{"formula": "GdAgGe", "sg": "P-62m", "xc": "revPBE+D3", "longitudinal speed of sound [km/s]": 4.24, "transverse speed of sound [km/s]": 2.46, "Debye temperature [K]": 298}
{"formula": "GdRh2Si2", "sg": "I4/mmm", "xc": "revPBE", "longitudinal speed of sound [km/s]": 5.60, "transverse speed of sound [km/s]": 3.24, "Debye temperature [K]": 416}
{"formula": "marcasite-type iron diselenide", "experiment": "Debye temperature 366 K (calorimetric, near 0 K, from T^3 law)", "xc": "BEEF-vdW", "longitudinal speed of sound [km/s]": 5.68, "transverse speed of sound [km/s]": 3.54, "Debye temperature [K]": 449}
{"formula": "Os", "sg": "P63/mmc", "experiment": "longitudinal speed of sound 5750 m/s, or 5.75 km/s (polycrystal, 293 K), transverse speed of sound 3340 m/s (hcp), Debye temperature 500 K (0 K)", "xc": "optB86b-vdW", "longitudinal speed of sound [km/s]": 5.88, "transverse speed of sound [km/s]": 3.47, "Debye temperature [K]": 473}
{"formula": "Ce3Pd3Bi4", "sg": "I-43d", "xc": "r²SCAN+D4", "longitudinal speed of sound [km/s]": 3.25, "transverse speed of sound [km/s]": 1.64, "Debye temperature [K]": 186}
{"formula": "type-II clathrate Na3Si17", "experiment": "Debye temperature 575 K (type-II clathrate, calorimetric, heat capacity)", "xc": "BEEF-vdW", "longitudinal speed of sound [km/s]": 7.82, "transverse speed of sound [km/s]": 4.55, "Debye temperature [K]": 553}
{"formula": "antifluorite magnesium plumbide", "experiment": "Debye temperature 244 K", "xc": "revTPSS", "longitudinal speed of sound [km/s]": 3.71, "transverse speed of sound [km/s]": 2.16, "Debye temperature [K]": 238}
{"formula": "LaFe4Sb12", "sg": "Im-3", "experiment": "longitudinal speed of sound 4.6 km/s (skutterudite, 298 K, 99% dense), transverse speed of sound 2.71 km/s (skutterudite, 298 K, 99% dense), Debye temperature 314 K (polycrystal, calorimetric, relaxation calorimetry)", "xc": "rev-vdW-DF2", "longitudinal speed of sound [km/s]": 4.61, "transverse speed of sound [km/s]": 2.71, "Debye temperature [K]": 315}
{"formula": "Ba", "sg": "Im-3m", "experiment": "longitudinal speed of sound 2080 m/s, or 2.08 km/s (bcc, 293 K), transverse speed of sound 1160 m/s (295 K), Debye temperature 110 K (approximate value)", "xc": "r²SCAN+D4", "longitudinal speed of sound [km/s]": 2.16, "transverse speed of sound [km/s]": 1.30, "Debye temperature [K]": 105}
{"formula": "tantalum", "sg": "Im-3m", "experiment": "longitudinal speed of sound 4100 m/s (bcc), transverse speed of sound 2036 m/s (293 K), Debye temperature 230 K (approximate value)", "xc": "rVV10", "longitudinal speed of sound [km/s]": 4.20, "transverse speed of sound [km/s]": 2.03, "Debye temperature [K]": 255}
{"formula": "marcasite-type ruthenium diantimonide", "sg": "Pnnm", "experiment": "Debye temperature 359 K (single crystal, calorimetric, specific heat)", "xc": "RPBE", "longitudinal speed of sound [km/s]": 4.92, "transverse speed of sound [km/s]": 2.95, "Debye temperature [K]": 341}
{"formula": "cubic Laves phase ZrZn2", "experiment": "Debye temperature 327 K (cubic Laves, MgCu2 type, calorimetric, low-temperature heat capacity)", "xc": "optB88-vdW", "longitudinal speed of sound [km/s]": 5.00, "transverse speed of sound [km/s]": 2.79, "Debye temperature [K]": 361}
{"formula": "rock-salt LiCl", "sg": "Fm-3m", "experiment": "longitudinal speed of sound 5.17 km/s (rock salt, 300 K, Hill average of measured single-crystal constants, ultrasonic pulse), transverse speed of sound 3.052 km/s (rock salt, 295 K, Hill average of single-crystal constants, ultrasonic pulse), Debye temperature 422 K (calorimetric, limit T to 0 K)", "xc": "r2SCAN", "longitudinal speed of sound [km/s]": 5.70, "transverse speed of sound [km/s]": 3.39, "Debye temperature [K]": 436}
{"formula": "type-I clathrate K4Si23", "experiment": "Debye temperature 577 K (type-I clathrate)", "xc": "vdW-DF3-opt2", "longitudinal speed of sound [km/s]": 7.67, "transverse speed of sound [km/s]": 4.59, "Debye temperature [K]": 555}
{"formula": "zinc blende cadmium sulfide", "sg": "F-43m", "experiment": "CdS (P63mc): longitudinal speed of sound 4.5 km/s (single crystal, 300 K, piezoelectrically active mode), transverse speed of sound 1.76 km/s; CdS (hexagonal, P63mc): Debye temperature 215 K", "xc": "PBEsol", "longitudinal speed of sound [km/s]": 4.18, "transverse speed of sound [km/s]": 1.91, "Debye temperature [K]": 217}
{"formula": "Al", "sg": "Fm-3m", "experiment": "longitudinal speed of sound 6.42 km/s (approximate), transverse speed of sound 3100 m/s (fcc, 293 K), Debye temperature 433 K (compiled low-temperature limit)", "xc": "r2SCAN", "longitudinal speed of sound [km/s]": 7.36, "transverse speed of sound [km/s]": 3.95, "Debye temperature [K]": 523}
{"formula": "B1 calcium oxide", "experiment": "longitudinal speed of sound 8.118 km/s (rock salt, 298 K, Hill average of single-crystal constants, ultrasonic pulse), transverse speed of sound 4.928 km/s (rock salt, single crystal, 298 K, Hill average from single-crystal constants, ultrasonic pulse), Debye temperature 671 K (300 K, from elastic constants)", "xc": "revTPSS", "longitudinal speed of sound [km/s]": 8.01, "transverse speed of sound [km/s]": 4.84, "Debye temperature [K]": 663}
{"formula": "spinel cadmium chromium selenide", "sg": "Fd-3m", "experiment": "Debye temperature 360 K (spinel, 90 K)", "xc": "r2SCAN", "longitudinal speed of sound [km/s]": 4.45, "Debye temperature [K]": 263}
{"formula": "NaV2O4", "sg": "C2/c", "xc": "PBEsol", "longitudinal speed of sound [km/s]": 6.02, "transverse speed of sound [km/s]": 3.23, "Debye temperature [K]": 421}
{"formula": "CaF2-type cobalt disilicide", "experiment": "Debye temperature 510 K", "xc": "RPBE", "longitudinal speed of sound [km/s]": 7.29, "transverse speed of sound [km/s]": 3.66, "Debye temperature [K]": 515}
{"formula": "α-cesium chloride", "sg": "Pm-3m", "experiment": "longitudinal speed of sound 2.809 km/s (CsCl type, 298 K, Hill average from single-crystal constants, ultrasonic pulse), transverse speed of sound 1.585 km/s (CsCl structure, polycrystal, derived from elastic constants and density, VRH average), Debye temperature 159 K (CsCl structure, 298 K, from elastic constants, from room-temperature elastic constants)", "xc": "r²SCAN+D3", "longitudinal speed of sound [km/s]": 2.97, "transverse speed of sound [km/s]": 1.72, "Debye temperature [K]": 174}
{"formula": "CoPS3", "sg": "C2/m", "xc": "r²SCAN+rVV10", "longitudinal speed of sound [km/s]": 4.61, "transverse speed of sound [km/s]": 2.67, "Debye temperature [K]": 292}
{"formula": "tetragonal calcium tungstate", "experiment": "longitudinal speed of sound 4.616 km/s (tetragonal, 293 K, Hill average of single-crystal elastic constants), transverse speed of sound 2.466 km/s (tetragonal, 293 K, Hill average of single-crystal elastic constants), Debye temperature 349.1 K (tetragonal, 293 K, from elastic constants, Hill average of measured adiabatic single-crystal elastic constants)", "xc": "RPBE", "longitudinal speed of sound [km/s]": 4.17, "transverse speed of sound [km/s]": 2.21, "Debye temperature [K]": 302}
{"formula": "rhombohedral sulfur", "experiment": "S (α, orthorhombic, Fddd): Debye temperature 250 K (40 K)", "xc": "revPBE+D3", "longitudinal speed of sound [km/s]": 3.74, "transverse speed of sound [km/s]": 2.35, "Debye temperature [K]": 274}